First-principles data

We ran r²SCAN+rVV10 on CoLaGe3 [I4mm] and found that its volume is 18 Å³ per atom. When CoLaGe3 (I4mm) is measured, the volume is 18.67 Å³/atom (diffraction).
We ran r2SCAN on Ca6NiPd2In3 [Cmmm] and found that its density of states within about 0.4 eV of the Fermi level is 0.528 states/eV per atom, its highest zone-centre vibration of the computed cell is 210.2 cm⁻¹ and its energy of mixing from Ca2PdIn and Ca2NiIn in the P4/mmm structure is 2.592 meV/atom.
When VZnCaO4 [Imma] is calculated with LDA, the density of states within about 0.4 eV of the Fermi level is 0.300 states/eV per atom, the spin polarisation near the Fermi level is 81.20 % and the largest spin moment on one atom is 0.991 μB.
When AlGaY3N5 [I4mm] is calculated with r2SCAN, the energy of formation is -1.2 eV per atom.
We ran r²SCAN-L on AlBNP [Pmm2] (-1% biaxial strain in the (010) plane) and found that its density of states within about 0.2 eV of the Fermi level is 0.153 states/eV per atom, its mean Fermi velocity is 8.686 10⁵ m/s, its energy relative to the unstrained cell is 1.658 meV/atom and its mean in-plane stress, positive in tension is -2.389 GPa.
When Mo2WTaC4 [Pmm2] is calculated with LAK, the volume is 11 Å³ per atom.
We ran r2SCAN on CaPtCuGe2 [I-4m2] and found that its density of states within about 0.2 eV of the Fermi level is 0.440 states/eV per atom, its Drude plasma energy (mean over directions) is 5.580 eV, its Drude plasma energy (in the basal plane) is 5.317 eV, its Drude plasma energy (along c) is 6.071 eV, its resistivity times mean free path, ρλ (mean over directions) is 11.95 10⁻¹⁶ Ω m² and its resistivity times mean free path, ρλ (in the basal plane) is 12.13 10⁻¹⁶ Ω m².
When CoIrW2 [I4/mmm] is calculated with vdW-DF-cx, the lowest optical phonon at the zone centre (negative if imaginary) is 135.3 cm⁻¹.
When Nb4VN5 [Amm2] is calculated with SCAN+rVV10 (remark: doubtful: it includes the strain energy of another functional's geometry), the energy of formation is -1.4 eV per atom.
We ran LDA on Cs3La3Te5S [Cm] (remark: doubtful: it includes the strain energy of another functional's geometry) and found that its energy of mixing from CsLaTe2 and CsLaS2 in the R3m structure is 9.274 meV/atom.
We ran Tersoff (force field) on wurtzite BeO [P63mc] (under biaxial strain of +2% in the (10-10) plane) and found that its volume is 8 Å³ per atom. Measurements on unstrained BeO (P63mc) find a volume of 6.90 Å³/atom (diffraction).
When PbSnCd2Ge2P2As2 [P1] (under biaxial strain of -1.6% in the (100) plane) is calculated with r2SCAN (remark: without LO-TO splitting), the top optical phonon is 320 cm⁻¹.